Calculated properties

monoclinic MgSnO2 in Pm by optB88-vdW → calculated Eg (direct) 1.823 eV
Hf2ZrSiSe8 in Cm by r2SCAN → calculated Eg (direct) 0.917 eV
orthorhombic Al2SeS in Pmn21, P = 2 GPa by HSE06@PBE → calculated Eg (direct) 2.636 eV
rhombohedral In3GaO6 in R3, biaxially strained by +2.4% in the (0001) plane by PBE → calculated Eg (direct) 1.070 eV
alpha-quartz SiO2, uniaxial [0001] strain of +2.25%, laterally clamped by r2SCAN → calculated Eg (direct) 6.596 eV; vs lab value: unstrained SiO2 (P42/mnm): optical gap 8.75 eV (single crystal, 290 K, optical absorption threshold)
trigonal Ge2Si in P-3m1 by HSEsol → calculated Eg (direct) 1.178 eV
GaAl3N4 in P3m1, -0.8% uniaxial strain along [0001] by GW (G0W0 from PBE) → calculated Eg (direct) 5.105 eV; vs lab value: Al0.75Ga0.25N (alloy, wurtzite, P63mc): band gap 5.25 eV (film, 300 K, deep-UV photoluminescence)
tetragonal Pb2ScNbO6 in P4/mmm by LDA → calculated Eg (direct) 1.385 eV; vs lab value: Pb2ScNbO6 (alloy, Pm-3m): band gap 3.2 eV (optical absorption edge)
Li2CdSiO4 in C2/m, -1.2% biaxial strain in the (001) plane by PBE → calculated Eg (direct) 2.530 eV
monoclinic LaLuY2O6 in Pm, uniaxial [010] strain of -3%, laterally clamped by HSE06 → calculated Eg (direct) 5.441 eV
tetragonal W3MoO12 in P4/mmm, under +2.25% shear between [100] and [001] by r2SCAN → calculated Eg (direct) 0.553 eV
tetragonal TiO2 in I41/amd, in the unit cell of HfO2 by GW (G0W0 from PBE) → calculated Eg (direct) 3.254 eV; vs lab value: unstrained TiO2 (anatase, I41/amd): smallest direct gap 3.5 eV
GaAl2N3 in P-3m1, +2.4% biaxial strain in the (0001) plane, other dimensions held by LDA → calculated Eg (direct) 2.029 eV; vs lab value: GaAl2N3 (alloy, P63mc): band gap 4.87 eV (film, optical transmittance and reflectance)
rhombohedral Pb3Ge3WO12 in R3, biaxially strained by +2% in the (0001) plane, cell otherwise fixed by PBEsol → calculated Eg (direct) 3.774 eV
orthorhombic Bi2SiO5 in Cmc21, under +1.2% shear between [001] and [100] by PBE → calculated Eg (direct) 2.716 eV
rock-salt MgSe in Fm-3m, +2.4% biaxial strain in the (111) plane by PBE → calculated Eg (direct) 1.949 eV; vs lab value: unstrained MgSe (zinc blende, F-43m): band gap 4.05 eV (300 K)